DFT results

Formula, Space group, System, Method, Remark, Result, expt.
Mg2MoInO6, #146, "Li dopant on a Mg site (site 1 of 2), sublattice concentration 1/8", PBEsol+DMFT, -, maximum dynamically screened moment of a d shell in the paramagnetic state 0.870 Bohr magnetons; largest instantaneous d-shell magnetic moment 1.640 Bohr magnetons, -
HfNb3CN2, C2, "Sb substituting for Nb (site 3 of 3), 1 in 15", r²SCAN+SOC, doubtful: it includes the strain energy of another functional's geometry, substitution energy 4.81 eV, -
ZrGeO4 (zirconium germanate), #125, -, r2SCAN meta-GGA, -, bulk modulus B0 239 GPa, ZrGeO4 (I41/a): bulk modulus 238 GPa (high-pressure angle-dispersive powder X-ray diffraction)
NbW6Mo5(001) surface, #71, film thickness 20.1 Å, DFT-LDA, doubtful: it includes the strain energy of another functional's geometry, E_surf 3.62 J m-2, -
Zr4I8Br3Cl, #8, -, HSE06+D3, -, theoretical electronic band gap 1.02 eV, -
SrAuBi(11-20) surface, #186, film thickness 7.2 Å, DFT (PBEsol), -, E_vac − E_CBM 3.70 eV, -
Ca3Ag2F8(100) surface, #10, film thickness 13.3 Å, r2SCAN meta-GGA, -, E_vac − E_CBM 3.40 eV, -
HfPd2Si2, I4/mmm, "(100) surface, 5.8 Å film", DFT (PBEsol), -, density of states within about 0.2 eV of the Fermi energy 0.662 states/eV per atom, -
reidite (zirconium silicate), #88, "Be dopant on a Si site, sublattice concentration 1/4", TM, -, total spin moment ms of the cell 2.001 Bohr magnetons; maximum local spin moment 0.547 Bohr magnetons, -
Ga2SSe2, #9, "neutral S vacancy, 30-site supercell, all Δμ = 0 relative to the elemental phases", r2SCAN meta-GGA, -, E_f 1.77 eV, -
Hf2TaSSe5, #8, "free-standing 2D crystal, 2L", r2SCAN meta-GGA, -, theoretical electronic band gap 0.00 eV, -
Sc6GeAs2Te3, P-1, "neutral As-on-Te antisite (site 2 of 2), 36-atom cell", SCAN+rVV10, -, density of states within about 0.4 eV of the Fermi energy 0.347 states/eV per atom, -
MgLa2CBi, #123, "Sn dopant on a Mg site, sublattice concentration 1/6", DFT (PBEsol), doubtful, substitution energy 0.40 eV, -
MgTiAu4, #123, -, DFT (PBEsol), -, density of states within about 0.2 eV of the Fermi energy 0.729 states/eV per atom, -
Pt2SSe2Te, Cm, "I substituting for S (site 1 of 2), 1 in 6", r²SCAN+D3(BJ), -, cell length a 12.78 Å; b 3.763 Å; c-axis lattice parameter 12.82 Å; average bond length at the dopant site (3 nearest neighbors) 2.765 Å; relative change in volume per atom 3.745 %, -
VPt4SSe9, #156, "neutral Pt vacancy (site 3 of 4), 45-site supercell, all Δμ = 0 relative to the elemental phases", vdW-DF-C09, doubtful: it includes the strain energy of another functional's geometry, E_f 2.55 eV, -